In the lab, TaB2 (P6/mmm) shows a shear modulus of 228 GPa (powder) and a Young's modulus of 550 GPa. DFT (PBEsol) predicts that AlB2-type TaB2 in P6/mmm has a density of states within about 0.4 eV of the Fermi energy of 0.313 states/eV per atom, a polycrystalline shear modulus in the Voigt-Reuss-Hill approximation of 212.7 GPa, a polycrystalline Young's modulus (Hill) of 522.4 GPa, a C11 of 630.2 GPa, a C12 of 144.0 GPa and a C13 of 215.4 GPa.
DFT (PBEsol) gives TiIn3N4 in Pm-3m a density of states within about 0.4 eV of the Fermi energy of 0.313 states/eV per atom, a spin polarization near the Fermi level of 69.87 %, a polycrystalline shear modulus in the Voigt-Reuss-Hill approximation of 92.05 GPa, a polycrystalline Young's modulus (Hill) of 238.0 GPa, a largest normal-mode wavenumber at the simulation cell's Brillouin-zone center of 513.6 cm^-1 and a maximum atom-resolved spin moment of 0.771 μB.
r2SCAN meta-GGA gives Sc4SeN3 in Pm-3m a density of states within about 0.4 eV of the Fermi energy of 0.150 states/eV per atom.
As measured, Li (Im-3m) has a plasma energy of 6.4 eV (Drude fit to optical data). DFT (PBE) gives bcc Li (started as bcc) a density of states within about 0.4 eV of the Fermi energy of 0.482 states/eV per atom, an intraband plasma frequency ω_p (isotropic average) of 6.712 eV and an orientationally averaged ρλ figure of merit of 9.453 10⁻¹⁶ Ω m².
DFT (PBEsol) predicts that TiHf3H8 in I4/mmm, tetragonal has a density of states within about 0.4 eV of the Fermi energy of 0.257 states/eV per atom, a largest normal-mode wavenumber at the simulation cell's Brillouin-zone center of 1389 cm^-1 and an alloy formation enthalpy from the I4/mmm parent compounds TiH2 and HfH2 of 4.355 meV atom⁻¹.
LAK gives Mg3Li5 in Cmmm, orthorhombic a density of states within about 0.4 eV of the Fermi energy of 0.415 states/eV per atom.
rev-vdW-DF2 gives Hf3ZrC4 in Pm-3m a density of states within about 0.4 eV of the Fermi energy of 0.143 states/eV per atom.
RPBE gives Ir3Cu in Pm-3m, cubic a density of states within about 0.4 eV of the Fermi energy of 1.363 states/eV per atom.
vdW-DF-cx gives Ir3Ag in Pm-3m, cubic a density of states within about 0.4 eV of the Fermi energy of 1.477 states/eV per atom.
WC predicts that Rh3Cu in Pm-3m, cubic (remark: doubtful) has a density of states within about 0.4 eV of the Fermi energy of 1.475 states/eV per atom.
DFT (PBEsol) gives Ga4Sb3P in P-43m a density of states within about 0.4 eV of the Fermi energy of 0.040 states/eV per atom, a polycrystalline shear modulus in the Voigt-Reuss-Hill approximation of 34.12 GPa, a polycrystalline Young's modulus (Hill) of 85.46 GPa, a largest normal-mode wavenumber at the simulation cell's Brillouin-zone center of 306.5 cm^-1, an alloy formation enthalpy from the F-43m parent compounds GaSb and GaP of 48.28 meV atom⁻¹ and a polycrystalline Poisson's ratio ν (Hill average) of 0.252.
As measured, TaHfC2 (alloy, Fm-3m) has a Young's modulus of 559.3 GPa. DFT (PBEsol) gives TaHfC2 in P4/mmm, tetragonal (1 + 1 superlattice) a density of states within about 0.4 eV of the Fermi energy of 0.262 states/eV per atom, a polycrystalline shear modulus in the Voigt-Reuss-Hill approximation of 222.9 GPa, a polycrystalline Young's modulus (Hill) of 534.8 GPa, an intraband plasma frequency ω_p (isotropic average) of 6.582 eV, a ħω_p,ab of 6.436 eV and a c-axis Drude plasma frequency of 6.865 eV.
WC gives Bi in P63/mmc, hexagonal a density of states within about 0.4 eV of the Fermi energy of 0.620 states/eV per atom.
DFT (PBEsol) predicts that OsAl in Pm-3m has a density of states within about 0.4 eV of the Fermi energy of 0.646 states/eV per atom, a polycrystalline shear modulus in the Voigt-Reuss-Hill approximation of 130.0 GPa, a polycrystalline Young's modulus (Hill) of 333.6 GPa, a C11 of 378.4 GPa, a C12 of 194.7 GPa and a C44 of 164.1 GPa.
When Au (Fm-3m) is measured, the shear modulus is 28 GPa (fcc, polycrystal), the Young's modulus is 78.5 GPa (300 K), the C11 is 186 GPa (single crystal, 298 K, adiabatic), the C12 is 163 GPa (single crystal, 300 K) and the C44 is 42 GPa (fcc, 298 K). DFT (PBEsol) gives Au in Fm-3m a density of states within about 0.4 eV of the Fermi energy of 0.303 states/eV per atom, a polycrystalline shear modulus in the Voigt-Reuss-Hill approximation of 25.04 GPa, a polycrystalline Young's modulus (Hill) of 71.72 GPa, a C11 of 195.4 GPa, a C12 of 167.1 GPa and a C44 of 36.69 GPa.
r2SCAN meta-GGA predicts that ZrTiN2 in P4/mmm (1 + 1 superlattice) has a density of states within about 0.4 eV of the Fermi energy of 0.417 states/eV per atom, an intraband plasma frequency ω_p (isotropic average) of 7.747 eV, a ħω_p,ab of 7.740 eV, a c-axis Drude plasma frequency of 7.760 eV, an orientationally averaged ρλ figure of merit of 6.468 10⁻¹⁶ Ω m² and an ab-plane ρ × λ of 6.534 10⁻¹⁶ Ω m².
DFT (PBE) gives W in Im-3m a density of states within about 0.4 eV of the Fermi energy of 0.480 states/eV per atom.
LDA (VWN) gives Al5W in P6322, hexagonal a density of states within about 0.4 eV of the Fermi energy of 0.186 states/eV per atom.
DFT (PBEsol) gives Ga2SbN in P-4m2, tetragonal a density of states within about 0.4 eV of the Fermi energy of 0.419 states/eV per atom and a largest normal-mode wavenumber at the simulation cell's Brillouin-zone center of 461.1 cm^-1.
DFT (PBEsol) gives Mg2Cd in Cmcm a density of states within about 0.4 eV of the Fermi energy of 0.288 states/eV per atom, a largest normal-mode wavenumber at the simulation cell's Brillouin-zone center of 256.8 cm^-1 and a mixing enthalpy (reference states: Cd and Mg, both in space group P63/mmc) of -90.76 meV atom⁻¹.
rSCAN predicts that RhCu3 in Pm-3m, cubic has a density of states within about 0.4 eV of the Fermi energy of 0.699 states/eV per atom.
DFT (PBEsol) gives Y2SbP in P4/mmm, tetragonal a density of states within about 0.4 eV of the Fermi energy of 0.139 states/eV per atom, a polycrystalline shear modulus in the Voigt-Reuss-Hill approximation of 46.77 GPa, a polycrystalline Young's modulus (Hill) of 116.2 GPa, a largest normal-mode wavenumber at the simulation cell's Brillouin-zone center of 221.0 cm^-1, an alloy formation enthalpy from the Fm-3m parent compounds YSb and YP of 113.4 meV atom⁻¹ and a polycrystalline Poisson's ratio ν (Hill average) of 0.243.
Measurements on TiB2 (P6/mmm) find a shear modulus of 230 GPa (300 K), a Young's modulus of 551 GPa (298 K), a C11 of 660 GPa (single crystal, dynamic resonance), a C12 of 48.98 GPa (single crystal, 300 K) and a C13 of 95.25 GPa (single crystal, 300 K). DFT (PBEsol) gives AlB2-type TiB2 in P6/mmm, hexagonal a density of states within about 0.4 eV of the Fermi energy of 0.130 states/eV per atom, a polycrystalline shear modulus in the Voigt-Reuss-Hill approximation of 269.6 GPa, a polycrystalline Young's modulus (Hill) of 604.4 GPa, a C11 of 676.0 GPa, a C12 of 71.69 GPa and a C13 of 110.5 GPa.
In experiments on ZrB2 (P6/mmm), the shear modulus is 220 GPa (ceramic, >95% dense), the Young's modulus is 489 GPa (ceramic, 298 K, 99.8% dense), the C11 is 567.8 GPa (single crystal, 300 K), the C12 is 57 GPa (hexagonal) and the C13 is 120.5 GPa (single crystal, 300 K). DFT (PBEsol) gives AlB2-type ZrB2 in P6/mmm, hexagonal a density of states within about 0.4 eV of the Fermi energy of 0.093 states/eV per atom, a polycrystalline shear modulus in the Voigt-Reuss-Hill approximation of 240.6 GPa, a polycrystalline Young's modulus (Hill) of 546.7 GPa, a C11 of 584.5 GPa, a C12 of 59.00 GPa and a C13 of 130.5 GPa.
rSCAN predicts that bcc Nb has a density of states within about 0.4 eV of the Fermi energy of 1.289 states/eV per atom.
DFT (PBE) predicts that fcc Rh has a density of states within about 0.4 eV of the Fermi energy of 1.444 states/eV per atom.
DFT (PBEsol) predicts that Nb2MoB6 in R-3m has a density of states within about 0.4 eV of the Fermi energy of 0.399 states/eV per atom, a polycrystalline shear modulus in the Voigt-Reuss-Hill approximation of 197.1 GPa, a polycrystalline Young's modulus (Hill) of 486.3 GPa, a largest normal-mode wavenumber at the simulation cell's Brillouin-zone center of 836.7 cm^-1, an alloy formation enthalpy from the P6/mmm parent compounds NbB2 and MoB2 of 4.277 meV atom⁻¹ and a polycrystalline Poisson's ratio ν (Hill average) of 0.234.
DFT (PBEsol) gives Cu6AuPt in Fm-3m, cubic a density of states within about 0.4 eV of the Fermi energy of 0.268 states/eV per atom, a polycrystalline shear modulus in the Voigt-Reuss-Hill approximation of 70.23 GPa, a polycrystalline Young's modulus (Hill) of 187.0 GPa, a largest normal-mode wavenumber at the simulation cell's Brillouin-zone center of 248.7 cm^-1, an alloy formation enthalpy from the Pm-3m parent compounds AuCu3 and PtCu3 of -13.68 meV atom⁻¹ and a polycrystalline Poisson's ratio ν (Hill average) of 0.332.
WC predicts that CaSr in P4/mmm, tetragonal (remark: doubtful: the average over energy may be far from the value at the Fermi level itself, and can even change the other way) has a density of states within about 0.4 eV of the Fermi energy of 1.241 states/eV per atom.
DFT (PBEsol) gives PdAuCu6 in Fm-3m a density of states within about 0.4 eV of the Fermi energy of 0.267 states/eV per atom, a polycrystalline shear modulus in the Voigt-Reuss-Hill approximation of 65.38 GPa, a polycrystalline Young's modulus (Hill) of 174.3 GPa, a largest normal-mode wavenumber at the simulation cell's Brillouin-zone center of 250.9 cm^-1, an alloy formation enthalpy from the Pm-3m parent compounds AuCu3 and PdCu3 of -6.321 meV atom⁻¹ and a polycrystalline Poisson's ratio ν (Hill average) of 0.333.
MS2 predicts that Na in Im-3m, cubic (started as I-43d) has a density of states within about 0.4 eV of the Fermi energy of 0.453 states/eV per atom and an energy relative to bcc of 0.00 meV atom⁻¹.
DFT (PBEsol) gives Pb3La in Pm-3m, cubic (remark: doubtful) a density of states within about 0.4 eV of the Fermi energy of 0.569 states/eV per atom.